tetragonal Ga4InPSb4 (I-4, #82) was studied in HSE06, where its calculated minimum direct band gap equals 0.863 eV.
Measurements on unstrained MgTiO3 (geikielite, R-3) find a band gap of 3.7 eV. lithium niobate-type magnesium titanate (+2% biaxial strain in the (0001) plane) was studied in r2SCAN+rVV10, where its calculated minimum direct band gap equals 3.976 eV.
Experiment gives TlInSe2 (I4/mcm) a smallest direct gap of 1.36 eV (TlSe type, single crystal, forbidden direct transition fit, optical absorption). tetragonal thallium indium diselenide (I4/mcm, #140) was studied in rev-vdW-DF2, where its calculated minimum direct band gap equals 0.660 eV.
Within B3LYP, rhombohedral Al7PAs4Sb2 (R3m, #160) is found to have a calculated minimum direct band gap of 1.753 eV.
trigonal PtHf3Se8 (P-3m1, #164) (-4.5% biaxial strain in the (0001) plane, other dimensions held) was studied in HSE06+D3(BJ), where its calculated minimum direct band gap equals 1.708 eV.
Within HSE06, an atomically thin sheet of ScInSnTe4 is found to have a calculated minimum direct band gap of 1.169 eV.
tetragonal CdSiN2 (I-42d, #122) (+1.2% biaxial strain in the (001) plane) was studied in HSE06, where its calculated minimum direct band gap equals 3.606 eV, its strain energy per atom equals 2.228 meV/atom and its half-trace of the in-plane stress tensor (compression negative) equals 2.554 GPa.
orthorhombic Cd2PbSSe2 (Imm2, #44) was studied in r²SCAN, where its calculated minimum direct band gap equals 1.419 eV.
Within HSE06, cubic Li3AsSe4 (P-43m, #215) is found to have a calculated minimum direct band gap of 1.244 eV.
In experiments on Cu2ZnGeS4 (Pmn21) at ambient pressure, the smallest direct gap is 2.38 eV (300 K, electrolyte electroreflectance). orthorhombic copper zinc germanium sulfide (Cu2ZnGeS4) (Pmn2_1, #31) (at 12 GPa) was studied in HSE06, where its calculated minimum direct band gap equals 2.414 eV and its 50th-percentile optical transition energy equals 7.306 eV.
monoclinic ruthenium tetroxide (RuO4) (C2/c, #15) (-0.75% uniaxial strain along [100]) was studied in HSE06+D3(BJ), where its calculated minimum direct band gap equals 3.566 eV and its 50th-percentile optical transition energy equals 6.308 eV.
Within HSE06, monoclinic RbKCs2Se6 (Cm, #8) (on the lattice of Cs2KRbTe6) is found to have a calculated minimum direct band gap of 1.966 eV.
Within SCAN, tetragonal Bi2Ba5OSe (P4/mmm, #123) (on the lattice of Ba5Bi2OTe) is found to have a calculated minimum direct band gap of 0.773 eV.
Within GW (G0W0@HSE06), SrSnTi2O6 (R3) (on the lattice of SrSnHf2O6) is found to have a calculated minimum direct band gap of 3.566 eV.
In experiments on unstrained SnO (P4/nmm), the smallest direct gap is 2.27 eV. Within HSE06+D3(BJ), tetragonal tin monoxide (+2.4% uniaxial strain along [110]) is found to have a calculated minimum direct band gap of 2.343 eV, a strain energy per atom of 5.700 meV/atom and an applied uniaxial stress (σ > 0 for tension) of 4.590 GPa.
Within HSE06, KLiZnO2 (C2/m) is found to have a calculated minimum direct band gap of 3.946 eV.